Computed values

When NaMgLaAg (space group #216) is calculated with DFT-PBEsol, the volume per atom is 25.8 Å³ per atom. When MgAlB₄ (space group #191) (superlattice, 1/1 stacking) is calculated with CHGNet 0.3.0 (machine-learned potential), the volume per atom is 9.1 Å³ per atom. We ran DFT-PBEsol on Mg2Zn2S3Se (space group Pm) (+1.6% uniaxial strain along [010]) and found that its volume per atom is 21.8 Å³ per atom. We ran PET-OMat-S (machine-learned potential) on SrInBi (space group #156) and found that its volume per atom is 36.0 Å³ per atom. When K4InI3Br2 (space group C2/m) (+1% uniaxial strain along [010]) is calculated with DFT-r2SCAN, the volume per atom is 41.4 Å³ per atom. When KIrTe₂ (space group #164) is calculated with r2SCANh, the volume per atom is 28.0 Å³ per atom. When NaAuF₂ (space group #11) is calculated with DFT-r2SCAN, the volume per atom is 13.9 Å³ per atom. When Ga₃AlPAs₃ (space group #156) (biaxial ε∥ = -1%, (0001) plane) is calculated with DFT-PBEsol, the volume per atom is 21.7 Å³ per atom. We ran PET-OMat-S+D3(BJ) (machine-learned potential) on orthorhombic indium vanadate and found that its volume per atom is 14.0 Å³ per atom. In the lab, InVO4 (Cmcm) shows a volume of 13.53 Å³/atom (diffraction). We ran DFT-PBEsol on Be₂Al₂Si₂P₅N (space group #1) and found that its volume per atom is 15.8 Å³ per atom. We ran MACE-MPA-0 (machine-learned potential) on BaInO₃ (space group #221) and found that its volume per atom is 15.7 Å³ per atom. When Sc₆In₂O (space group #225) is calculated with DFT-r2SCAN, the volume per atom is 20.1 Å³ per atom. When Cu₂Ga₂Sn (space group #164) is calculated with DFT-PBEsol, the volume per atom is 17.2 Å³ per atom. When Ta₂W₃Ti₄ (space group #164) is calculated with DFT-PBEsol, the volume per atom is 16.1 Å³ per atom. We ran DFT-r2SCAN on Ru₃AuAl₄ (space group #47) and found that its volume per atom is 13.7 Å³ per atom. When K₃RbGe₂As₄ (space group #8) (uniaxial strain ∥ [100]: -1%) is calculated with DFT-r2SCAN, the volume per atom is 31.5 Å³ per atom.